Calculated properties

MACE-MPA-0+D3(BJ) (machine-learned potential) gives InGaAl4Bi4P2 in Cm a formation energy per atom of 0.01 eV/atom.
SCAN predicts that NiCo3Al4 in P4/mmm (remark: doubtful: it includes the strain energy of another functional's geometry) has a formation energy per atom of -0.70 eV/atom.
PET-OMat-S (machine-learned potential) predicts that TaZr2HfSe8 in P2/m (remark: doubtful: it includes the strain energy of another functional's geometry) has a formation energy per atom of -1.19 eV/atom.
LDA gives SnAl2ZnN4 in I-42m a formation energy per atom of -0.95 eV/atom.
MS1 predicts that Ca2GeSe4 in P2_1/m (remark: doubtful: it includes the strain energy of another functional's geometry) has a formation energy per atom of -1.26 eV/atom.
GGA-PBEsol predicts that La2YbO4I in P4/mmm has a formation energy per atom of -2.92 eV/atom.
r²SCAN gives LaCoSi in P4/nmm a formation energy per atom of -0.65 eV/atom.
r²SCAN gives TaHf2S5Te in P3m1 (remark: doubtful: it includes the strain energy of another functional's geometry) a formation energy per atom of -1.41 eV/atom.
r²SCAN predicts that CdAg2GeTe3Se in Cm has a formation energy per atom of -0.24 eV/atom.
r²SCAN predicts that Mn4CoCu7Al4 in P-43m (remark: doubtful: it includes the strain energy of another functional's geometry) has a formation energy per atom of -0.25 eV/atom.
LDA predicts that PuGe in Pnma has a formation energy per atom of -0.49 eV/atom.
SevenNet-l3i5 (machine-learned potential) predicts that Al4CO4 in Cmc2_1 has a formation energy per atom of -2.32 eV/atom. In the lab, Al4CO4 (Cmc21) shows a formation enthalpy of -2303 kJ/mol (powder, 298.15 K, vapour pressure measurements).